First-principles data

At the BLYP level, PbSn₄Te₅ (R3̄m) shows a calculated energy band gap of 0.50 eV.
At the r2SCAN level, Al4PNSb2 (Amm2) shows a ρ of 3.894 g/cm3, an avg. NN distance r_NN of 2.225 Å, a lattice parameter along the a axis of 3.827 Å, a b-axis lattice constant of 7.856 Å, a c of 11.25 Å and an avg. 1NN shell distance (Al site) of 2.247 Å.
According to HSE06, BiCuO₄ (Cmmm) ((001) in-plane biaxial strain of -1%) has an average volume per atom of 11.3 Å³ per atom.
According to PET-OMAD-S (machine-learned potential), BaPt₂As₂ (I4/mmm) has an average volume per atom of 21.2 Å³ per atom.
According to r2SCAN+SOC, MgTiPtCu (F4̄3m) has a heat of formation of -0.56 eV per atom.
At the HSE06 level, Ba2MnTeO6 (Fm-3m) (remark: not the ground state) shows a calculated energy band gap of 2.31 eV.
At the r2SCAN level, TiPtSi (F4̄3m) ((001) in-plane biaxial strain of +1%) shows a calculated minimum direct band gap of 1.986 eV.
At the PBEsol level, ZrPt₃Si₂ (P6/mmm) shows a ρ of 12.71 g/cm3, an avg. NN distance r_NN of 2.572 Å, a lattice parameter along the a axis of 5.363 Å, a c of 3.841 Å and a mean distance d_avg of the 8 nearest atoms from the Pt site of 2.574 Å.
At the HISS level, LaAl2Si2 (P-3m1) (+1% biaxial strain in the (0001) plane) shows an average volume per atom of 21.8 Å³ per atom.
According to PBEsol, ZrO2 (P42/nmc) (at 5 GPa) (remark: without LO-TO splitting) has a top zone-centre optical mode of 665 cm⁻¹. Experimentally, ZrO2 (tetragonal, P42/nmc) at ambient pressure has a highest zone-centre phonon of 648 cm⁻¹ (powder, Raman spectroscopy).
At the r2SCAN level, ZnTe (F-43m) (-1.5% biaxial strain in the (001) plane) shows a calculated minimum direct band gap of 1.813 eV. When unstrained ZnTe (F-43m) is measured, the band gap is 2.39 eV (2 K).
According to HSE06, In2AlGaTe4 (Cm) has an average volume per atom of 32.4 Å³ per atom.
According to mTASK, cubic ZnO₂ (+1% biaxial strain in (110), no Poisson relaxation) has a calculated energy band gap of 3.86 eV. Experimentally, ZnO2 (Pa-3) has a band gap of 4.6 eV (nanostructure, optical absorption).
At the HISS+SOC level, NiAuSn (I4/mmm) shows a DOS near E_F (about ±0.2 eV) of 0.401 states/eV per atom.
At the HSE06 level, MgWRh2 (P4/mmm) shows a heat of formation of -0.41 eV per atom.
At the r2SCAN level, MgO (P6₃mc) (same cell size and shape as ZnO) shows an avg. NN distance r_NN of 1.969 Å and a mean distance d_avg of the 4 nearest atoms from the Mg site of 1.972 Å.
At the GAM level, CsBe4P3 (P4/mmm) shows a compression modulus of 54 GPa.
According to PBEsol, Fr₆S₂IBr (P6̄m2) (remark: without LO-TO splitting) has a top zone-centre optical mode of 218 cm⁻¹.
At the PBEsol level, InAl₅N₆ (P3m1) shows a calculated energy band gap of 1.46 eV.
According to r2SCAN, NbZn₂Ag (P4/mmm) (same cell size and shape as NbAu₂Ag) has a phonon-limited basal-plane resistivity at 300 K of 18.54 μΩ·cm, a ρ_c (phonon-limited, 300 K) of 32.93 μΩ·cm, an electron-phonon mass enhancement parameter λ of 0.503 and a mean free path l_e of conduction electrons at 300 K of 6.296 nm.
At the GW (G₀W₀@HSE06) level, TlTaF6 (R-3m) shows a calculated energy band gap of 9.23 eV.
At the r2SCAN-L level, Ta₂NbMo₃ (P4/mmm) shows an average volume per atom of 16.8 Å³ per atom.
According to r2SCAN, Rb₄HCl₂Br (P2/m) (+0.5% axial strain in the [100] direction) has a frequency of the lowest Γ-point optical mode (negative values denote imaginary frequencies) of 36.22 cm⁻¹.
At the PBEsol level, TiTa₂W (Immm) shows an average volume per atom of 16.8 Å³ per atom.